Simulation summary

tetragonal HgZn4S5 (I-4m2, #119) by PET-MAD-S 1.6 (machine-learned potential) → bulk elastic modulus 71 GPa
gamma-copper(I) iodide by PW91 → bulk elastic modulus 40 GPa; vs experiment: bulk modulus 36.6 GPa (powder, high-pressure neutron diffraction)
cubic NiZr (Pm-3m, #221) by GGA-PBEsol → bulk elastic modulus 152 GPa
trigonal Sr3ZrTi2O9 (P-3m1, #164) by rigid-ion Morse (force field) → bulk elastic modulus 170 GPa
rhombohedral Y2InGaO6 (R3, #146) by MACE-MPA-0+D3(BJ) (machine-learned potential) → bulk elastic modulus 155 GPa
rhombohedral InAlTe2 (R-3m, #166) by SevenNet-l3i5 (machine-learned potential) → bulk elastic modulus 32 GPa
cubic palladium silicide (Pd2Si) (Fm-3m, #225) by PET-OMat-S (machine-learned potential) → bulk elastic modulus 157 GPa
tetragonal Hg4TeSe2S (P-42m, #111) by GGA-PBEsol → bulk elastic modulus 50 GPa
molybdenum (Mo) by EAM (force field) → bulk elastic modulus 261 GPa; vs experiment: bulk modulus 261 GPa (fiber)
monoclinic PdNi3Si4 (Pm, #6) by PET-OMat-S (machine-learned potential) → bulk elastic modulus 158 GPa
AuIn2 (Fm-3m) by r2SCAN+D4 → bulk elastic modulus 73 GPa
W4Ta3 (C2/m) by MACE-MPA-0 (machine-learned potential) → bulk elastic modulus 307 GPa